Simulation summary

the indium gallium aluminum antimonide InGaAlSb$_{3}$ in #44 was studied in r²SCAN+D3(BJ)-ATM, where its calculated largest E$_{g}$ near the Fermi energy equals 0.649 eV and its calculated HOMO-LUMO energy gap ΔE$_{HL}$ equals 0.649 eV.
rutile stannic oxide in #136 was studied in PBE0@PBE, where its calculated largest E$_{g}$ near the Fermi energy equals 3.516 eV and its calculated HOMO-LUMO energy gap ΔE$_{HL}$ equals 3.516 eV. In the lab, it shows a band gap of 3.5 eV (n-type electrode).
Within HSE06@PBE, a neutral As-on-P antisite in Ga2Al2PAs3 in P1 (32-atom cell) is found to have a calculated largest E$_{g}$ near the Fermi energy of 1.882 eV and a calculated HOMO-LUMO energy gap ΔE$_{HL}$ of 1.882 eV.
Mg$_{2}$GeSiO$_{6}$ in #146 was studied in HSEsol, where its calculated largest E$_{g}$ near the Fermi energy equals 6.164 eV and its calculated HOMO-LUMO energy gap ΔE$_{HL}$ equals 6.164 eV.
Within HSE06@PBE, Cd2SeTe in P3m1 is found to have a calculated largest E$_{g}$ near the Fermi energy of 0.757 eV and a calculated HOMO-LUMO energy gap ΔE$_{HL}$ of 0.757 eV.
Within HSE06 hybrid DFT, MnS in R-3m is found to have a calculated largest E$_{g}$ near the Fermi energy of 2.604 eV, a calculated HOMO-LUMO energy gap ΔE$_{HL}$ of 2.604 eV and a largest on-site spin moment of 4.381 μB. Measurements on MnS (α, Fm-3m) find an ordered moment of 5 μB (for Mn, low temperature, neutron diffraction).
Barium substituting for lanthanum ($\mathrm{Ba_{La}}$) in lanthanum yttrium aluminum oxide LaYAl$_{2}$O$_{6}$ in #155 (substitution level 1/4) was studied in DFT (PBE), where its calculated largest E$_{g}$ near the Fermi energy equals 4.521 eV and its calculated HOMO-LUMO energy gap ΔE$_{HL}$ equals 0.000 eV.
A neutral aluminum-site vacancy ($\mathrm{V_{Al}}$) in gallium aluminum nitride GaAlN$_{2}$ in #156 (calculated in a cell of 36 atoms) was studied in PW91, where its calculated largest E$_{g}$ near the Fermi energy equals 1.931 eV and its calculated HOMO-LUMO energy gap ΔE$_{HL}$ equals 0.178 eV.
CdZnSe2 in P63mc (under -1.5% of biaxial strain in the (0001) plane (on the ordered crystal's own axes)) was studied in r2SCAN meta-GGA, where its calculated largest E$_{g}$ near the Fermi energy equals 1.221 eV and its calculated HOMO-LUMO energy gap ΔE$_{HL}$ equals 1.221 eV. Experimentally, unstrained CdZnSe2 (alloy, F-43m) has a band gap of 2.1 eV (experimental value quoted from Adachi's 2009 compilation).
the cadmium mercury telluride CdHgTe$_{2}$ in #8 was studied in r²SCANh, where its calculated largest E$_{g}$ near the Fermi energy equals 0.791 eV and its calculated HOMO-LUMO energy gap ΔE$_{HL}$ equals 0.791 eV.
A neutral nitrogen-site vacancy ($\mathrm{V_{N}}$) (site 1 of 4) in GeSi$_{2}$N$_{4}$ in #9 (calculated in a cell of 28 atoms) was studied in DFT-LDA, where its calculated largest E$_{g}$ near the Fermi energy equals 1.110 eV and its calculated HOMO-LUMO energy gap ΔE$_{HL}$ equals 0.000 eV.
the scandium indium nitride Sc$_{2}$InN$_{3}$ in #12 was studied in HSE06 hybrid DFT, where its calculated largest E$_{g}$ near the Fermi energy equals 2.083 eV and its calculated HOMO-LUMO energy gap ΔE$_{HL}$ equals 2.083 eV.
A sheet of NbReS4 was studied in DFT (PBE), where its calculated largest E$_{g}$ near the Fermi energy equals 1.426 eV and its calculated HOMO-LUMO energy gap ΔE$_{HL}$ equals 1.426 eV.
A neutral O vacancy (next to 1 Si) in Zr2SiGeO8 in I-4 (24-atom cell) was studied in r²SCAN+rVV10, where its calculated largest E$_{g}$ near the Fermi energy equals 2.456 eV and its calculated HOMO-LUMO energy gap ΔE$_{HL}$ equals 2.456 eV.
Within HSEsol, MgCdHgTe3 in Imm2 is found to have a calculated largest E$_{g}$ near the Fermi energy of 1.297 eV and a calculated HOMO-LUMO energy gap ΔE$_{HL}$ of 1.297 eV.
Within HSE06 hybrid DFT, SnSiO4 in P-421m is found to have a calculated largest E$_{g}$ near the Fermi energy of 3.519 eV and a calculated HOMO-LUMO energy gap ΔE$_{HL}$ of 3.519 eV.
Within DFT (PBEsol), In2GaAlP4 in P3m1 is found to have a calculated largest E$_{g}$ near the Fermi energy of 0.875 eV and a calculated HOMO-LUMO energy gap ΔE$_{HL}$ of 0.875 eV. Measurements on Al0.25Ga0.25In0.5P (alloy, F-43m) find a band gap of 2.25 eV (disordered alloy, at direct-indirect crossover composition).
Within PBE0, a neutral Se interstitial in Sb4SeTe5 in P1 (30-atom cell) is found to have a calculated largest E$_{g}$ near the Fermi energy of 0.982 eV and a calculated HOMO-LUMO energy gap ΔE$_{HL}$ of 0.982 eV.
A neutral arsenic-site vacancy ($\mathrm{V_{As}}$) in Mg$_{2}$AsI in #160 (calculated in a cell of 28 atoms) was studied in LAK, where its calculated largest E$_{g}$ near the Fermi energy equals 1.410 eV and its calculated HOMO-LUMO energy gap ΔE$_{HL}$ equals 0.000 eV.
Within rev-vdW-DF2, SnSi$_{4}$C$_{5}$ in #119 is found to have a calculated largest E$_{g}$ near the Fermi energy of 1.195 eV and a calculated HOMO-LUMO energy gap ΔE$_{HL}$ of 1.195 eV.
Within DFT (PBEsol), neutral interstitial nitrogen ($\mathrm{N_{i}}$) in wurtzite aluminium nitride (biaxially strained by -0.5% in the (0001) plane, cell of 36 atoms) is found to have a calculated largest E$_{g}$ near the Fermi energy of 2.092 eV and a calculated HOMO-LUMO energy gap ΔE$_{HL}$ of 0.156 eV. When undoped AlN (wurtzite, P63mc) is measured, the band gap is 6.0 eV (300 K).
Mg substituting for Al (site 2 of 2) in Ga2AlN3 in Cm (16.7% Mg) was studied in DFT-LDA, where its calculated largest E$_{g}$ near the Fermi energy equals 2.508 eV and its calculated HOMO-LUMO energy gap ΔE$_{HL}$ equals 0.000 eV. Measurements on Ga2AlN3 (alloy, P63mc) find a band gap of 4.09 eV (film, photoluminescence peak).
Within DFT (PBEsol), indium substituting for silicon ($\mathrm{In_{Si}}$) in GeSiO$_{4}$ in #65 (substitution level 1/4) is found to have a calculated largest E$_{g}$ near the Fermi energy of 2.336 eV and a calculated HOMO-LUMO energy gap ΔE$_{HL}$ of 0.000 eV.
Within DFT (PBE), the indium aluminum nitride InAlN$_{2}$ in #166 (at a (0001) biaxial strain of -0.5%, indices referred to the ordered structure's axes) is found to have a calculated largest E$_{g}$ near the Fermi energy of 2.032 eV and a calculated HOMO-LUMO energy gap ΔE$_{HL}$ of 2.032 eV. In experiments on Al0.5In0.5N (alloy, wurtzite, P63mc), the optical gap is 2.56 eV (film, sputtered on sapphire, degenerate n-type 10^20-10^21 cm-3, Burstein-Moss shifted).